First-principles data

## CuPtMo2 (space group Pmm2)
r2SCAN results
calculated density: 12.94 g/cm3
mean NN distance: 2.665 Å
lattice parameter along the a axis: 2.688 Å
b-axis lattice constant: 4.408 Å
length of lattice vector c: 4.878 Å
average distance from the Cu site to its 12 nearest neighbors: 2.729 Å

## NiPSe3 (space group C2/m)
HSE06 results
remark: not the ground state
calculated band gap: 1.6 eV
observed: optical gap = 1.2 eV

## SnMgSe2 (space group P3m1)
SCAN results
V/N: 28 Å³/atom

## Hg6S2SeTe3 (space group P3m1)
PBEsol results
remark: without LO-TO splitting
highest-frequency Γ mode without LO–TO splitting: 251 1/cm

## Hf2TiS6 (space group P-3m1), +2% biaxial strain in the (0001) plane
rVV10 results
calculated direct gap E_g,dir: 0.311 eV

## Na2KCsTe2 (space group P4mm)
PET-OMAD-S+D3(BJ) (machine-learned potential) results
V/N: 34 Å³/atom

## RhIr (space group I41/amd)
PBEsol results
phonon-limited basal-plane resistivity at 300 K: 5.570 μΩ cm
phonon-limited resistivity along the c axis at 300 K: 6.806 μΩ cm
dimensionless electron–phonon coupling λ_el-ph: 0.374
electron mean free path λ (300 K): 7.804 nm

## YSc2InN4 (space group P4mm)
PBEsol on HSE06 bands + spin-orbit coupling results
remark: doubtful
c-axis component of the electron mobility tensor at 300 K: 0.314 cm2/V·s
μ_e,⊥(300 K) along the strain-plane normal: 0.314 cm2/V·s
hole mobility along the c axis at 300 K: 11.28 cm2/V·s
hole mobility perpendicular to the strained plane at 300 K: 11.28 cm2/V·s

## Heusler SnCo2Sc, pressurized to 5 GPa
r2SCAN results
net spin moment: 0.3 μ_B/atom
observed: SnCo2Sc (Fm-3m) at ambient pressure: saturation moment per atom = 0.255 μB (at 4.2 or 5 K)

## VLi2KO4 (space group I-42m)
PBEsol results
V/N: 12 Å³/atom

## Ag3PS4 (space group P-43m), +1% (111) biaxial strain
SOGGA11 results
V/N: 25 Å³/atom
observed: unstrained Ag3PS4 (Pmn21): volume = 21.32 Å³/atom (diffraction)

## NiFe2Mn (space group R-3m)
MEAM (force field) results
lowest optical phonon frequency at Γ (imaginary shown as negative): 78.97 1/cm